Simulation summary

Al2Pt (space group Cmc21) was studied in r2SCAN, where its mean density of states in a window of roughly ±0.2 eV centred on E_F equals 0.250 states/eV per atom.

Experimentally, MgGeO3 (phase not stated) has a formation enthalpy of -2.5046 eV/atom (298 K). MgGeO3 (space group P21/m) was studied in RPA@r²SCAN, where its ΔE_f equals -2.39 eV atom⁻¹.

Rb2KAg3Sb2 (space group R-3m) (+2% biaxial strain in the (10-10) plane) was studied in PET-OMat-S (machine-learned potential), where its strain-induced change in total energy equals 1.641 meV per atom and its average in-plane stress (tensile positive) equals 0.373 GPa.

Within r2SCAN, CsSnBr3 (space group P4/mbm) (on the lattice of CsPbBr3) is found to have a median of the energy distribution of optical transitions of 4.404 eV.

HfNiGe2 (space group Pmn21) (-3% biaxial strain in the (100) plane) was studied in r2SCAN, where its mean density of states in a window of roughly ±0.2 eV centred on E_F equals 0.368 states/eV per atom, its strain-induced change in total energy equals 18.03 meV per atom and its average in-plane stress (tensile positive) equals -5.830 GPa.

Nb11Mo (space group Cmmm) was studied in r2SCAN, where its bulk modulus B equals 181 GPa.

Ru4PdGa5 (space group P4/mmm) was studied in PBEsol+DMFT, where its maximum long-time d-shell magnetic moment in the paramagnetic phase equals 0.151 Bohr magnetons, its largest instantaneous d-shell moment m_inst equals 1.463 Bohr magnetons and its quasiparticle mass enhancement 1/Z equals 1.198.

Pd8Sn2Bi (space group C2/m) (-0.8% uniaxial strain along [100]) was studied in BEEF-vdW, where its mean density of states in a window of roughly ±0.4 eV centred on E_F equals 0.450 states/eV per atom.

Within LDA+U, MgHfO3 (space group P4mm) is found to have an average electron effective mass of 0.39 m_0.

Within PET-OMat-S (machine-learned potential), LuB12 (space group Fm-3m) is found to have a volume of 8.0 Å³ per atom.

Within LDA, SrAu3Ga2 (space group P6/mmm) is found to have a volume of 19.8 Å³ per atom.

Fe3B (space group I-42m) (-3% biaxial strain in the (001) plane) was studied in PBEsol+DMFT, where its maximum long-time d-shell magnetic moment in the paramagnetic phase equals 0.762 Bohr magnetons, its largest instantaneous d-shell moment m_inst equals 1.915 Bohr magnetons and its quasiparticle mass enhancement 1/Z equals 1.883.

Measurements on CaMn2Bi2 (P-3m1) find an ordered moment of 3.85 μB (trigonal CaAl2Si2-type, for Mn, neutron diffraction). CaMn2Bi2 (space group P-3m1) was studied in LDA (remark: not the ground state), where its mean density of states in a window of roughly ±0.2 eV centred on E_F equals 1.353 states/eV per atom, its spin polarisation near the Fermi level equals -53.19 %, its maximum local spin moment equals 3.521 Bohr magnetons, its magneto-crystalline anisotropy energy per atom (positive values indicate an easy axis) equals -1.264 meV per atom, its uniaxial magnetocrystalline anisotropy constant K_u (positive for easy axis) equals -7.652 MJ/m³ and its orbital part of the moment on the most strongly magnetic element equals 0.095 Bohr magnetons.

Within HSE06, Zr3W2 (space group I4/mmm) (-0.8% uniaxial strain along [001]) is found to have a volume of 19.9 Å³ per atom.

Within r2SCAN, Sn2Si7C (space group R3m) is found to have a ΔE_f of 0.23 eV atom⁻¹.

Nb3Mo13 (space group Amm2) (-2.4% biaxial strain in the (001) plane, other dimensions held) was studied in HSE06, where its theoretical energy gap equals 0.00 eV.

Measurements on SiC (P3m1) find a = 3.078, c = 90.65 Å (diffraction). Measurements on SiC (phase not stated) find a density of 3.16 g/cm³ (ceramic, 293 K, sintered). Within PBEsol, 36H-SiC is found to have a unit-cell edge length a of 3.079 Å, a length of lattice vector c of 90.64 Å, a crystal density of 3.221 g/cm³, a mean nearest-neighbour distance of 1.885 Å, a shortest Si–X distance (X in the first shell) of 1.884 Å and a d_max from Si to its first coordination shell of 1.894 Å.

Within PBEsol, MoPd5 (space group P-62m) is found to have a volume of 14.5 Å³ per atom.

Ba2AgMg4Al3 (space group P-4m2) was studied in HSE06, where its lowest zone-center optical phonon frequency (negative if imaginary) equals -46.96 cm-1.

Within HSE06, CdPtSn (space group F-43m) is found to have a ΔE_f of -0.50 eV atom⁻¹.

Nb2BiS6 (space group C2/m) (-1% biaxial strain in the (001) plane) was studied in r²SCAN-L, where its mean density of states in a window of roughly ±0.2 eV centred on E_F equals 0.158 states/eV per atom.

ZnAl2O4 (space group Cmcm) was studied in rMGGAC, where its harmonic average of the effective mass of holes over crystal directions equals 1.478 m_0.

VZn (space group P4/nmm) was studied in mBEEF, where its theoretical energy gap equals 0.00 eV.

Within r2SCAN, ScAg2AsS4 (space group P2/m) is found to have a harmonic average of the effective mass of holes over crystal directions of 0.210 m_0 and a median of the energy distribution of optical transitions of 3.077 eV.

Nb2MoSiGe5 (space group C2) was studied in r2SCAN, where its ΔE_f equals -0.26 eV atom⁻¹.

Within MACE-MPA-0 (machine-learned potential), ordered Sn0.5Si1.5O3 (space group R-3) (remark: doubtful: it includes the strain energy of another functional's geometry) is found to have an energy difference ΔE with respect to the R3 arrangement having 46% dissimilar-atom pairs of 45.58 meV per atom.

SrMoWS6 (space group C2/c) was studied in r2SCAN, where its average electron effective mass equals 0.56 m_0.

Within HSE06, Cd3AsCl3 (space group Pm) is found to have a Debye temperature from elastic constants of 143.8 K.

Within HSE06, Fe2Ni2OsIr7 (space group Cmm2) is found to have a theoretical energy gap of 0.00 eV.

Rh2CoPb (space group I4/mmm) was studied in LDA, where its net magnetization equals 0.53 μB per atom.

Within HISS+SOC, Ca2IrNi3P4 (space group P-4m2) is found to have a theoretical energy gap of 0.00 eV.

Within r²SCAN+rVV10, WPt2SSe5 (space group P3m1) is found to have a volume of 21.3 Å³ per atom.